Computed values

Within hybrid DFT (HSE06), the (100) surface plane of tetragonal MgLaAgSi$_2$ [I$\bar{4}$m2] (t$_{film}$ = 8.5 Å) is found to have a calculated band gap of 0.00 eV. The (100) surface plane of tetragonal La$_2$Pt$_2$Au [P4/mbm] (t$_{film}$ = 11.5 Å) was studied in vdW-DF2, where its calculated band gap equals 0.00 eV. Within EV93, monoclinic SnGe$_4$C [Cm] is found to have a calculated band gap of 0.00 eV. The (101) surface plane of tetragonal ZrNb$_4$Mn$_5$ [P4/mmm] (t$_{film}$ = 11.9 Å) was studied in hybrid DFT (HSE06), where its calculated band gap equals 0.00 eV. Within DFT (PBEsol), rhombohedral AgCuF$_6$ [R$\bar{3}$] (remark: doubtful) is found to have a calculated band gap of 0.16 eV. Ir4Pt5 [I4/mmm] was studied in r2SCAN+SOC, where its calculated band gap equals 0.00 eV. A thin (11$\bar{2}$0)-oriented layer of ScTlGeCl$_6$ (~10 Å thick, indexed on the ordered crystal's axes, outermost Cl replaced by Br) was studied in hybrid DFT (HSE06), where its calculated band gap equals 4.11 eV. Within HISS+SOC, the (010) surface plane of monoclinic YCuSTe [P2$_1$/c] (t$_{film}$ = 7.4 Å) is found to have a calculated band gap of 1.66 eV. The (100) surface plane of tetragonal Ru$_3$CoAl$_4$ [I4/mmm] (t$_{film}$ = 10.4 Å) was studied in DFT (PBEsol), where its calculated band gap equals 0.00 eV. PdTl2Br5Cl [I4mm] was studied in hybrid DFT (HSE06), where its calculated band gap equals 1.50 eV. The (11$\bar{2}$0) surface plane of rhombohedral Sr$_2$CuSi [R3m] (t$_{film}$ = 6.2 Å) was studied in DFT (PBEsol), where its calculated band gap equals 0.00 eV. Within hybrid DFT (HSE06), orthorhombic HgS (mercury sulfide) [Cmc2$_1$] is found to have a calculated band gap of 0.51 eV. In experiments on HgS (P3121), the band gap is 2.1 eV (red form). Within HISS, the (110) surface plane of tetragonal Y$_2$PdAg [P4/mmm] (t$_{film}$ = 5.0 Å) is found to have a calculated band gap of 0.00 eV. Within DD-PBE0, monoclinic KRhSe$_2$ [C2/m] is found to have a calculated band gap of 1.43 eV. CaLaS2 [P4/mmm] was studied in r2SCAN+SOC, where its calculated band gap equals 0.00 eV. The (11-20) surface of CaLaAsSe [R3m] (10.7 Å film) was studied in optB88-vdW, where its calculated band gap equals 0.51 eV. Within r2SCAN+D3(BJ), monoclinic TeS$_2$ (tellurium disulfide) [C2] is found to have a calculated band gap of 1.36 eV. Within HSEsol, the (010) surface plane of monoclinic In$_3$Al$_2$N$_3$P$_2$ [Cm] (t$_{film}$ = 7.2 Å) is found to have a calculated band gap of 1.71 eV. Within DFT (PBEsol), the (010) surface plane of monoclinic ScBiSe$_3$ [P2$_1$/m] (t$_{film}$ = 7.9 Å) is found to have a calculated band gap of 1.16 eV. Within DFT (r2SCAN), the (100) surface plane of tetragonal PtAgCu$_2$ [I4/mmm] (t$_{film}$ = 4.0 Å) is found to have a calculated band gap of 0.00 eV. The (100) surface plane of tetragonal BaPd$_2$GaSb [P4/nmm] (t$_{film}$ = 4.6 Å) was studied in DFT (PBEsol), where its calculated band gap equals 0.00 eV. The (100) surface plane of tetragonal Cu$_5$Al$_2$Si [I4/mmm] (t$_{film}$ = 5.6 Å) was studied in DFT (PBEsol), where its calculated band gap equals 0.00 eV. Within DFT (PBEsol), the (10-11) surface of hexagonal diamond Si [P63/mmc] (13.2 Å film, hydrogen-capped) is found to have a calculated band gap of 0.61 eV. In the lab, bulk Si (4-layer polytype, P63/mmc) shows a band gap of 1.2 eV (optical transmission). Within SOGGA, rhombohedral Nb$_2$CuAl$_3$ [R$\bar{3}$m] is found to have a calculated band gap of 0.00 eV.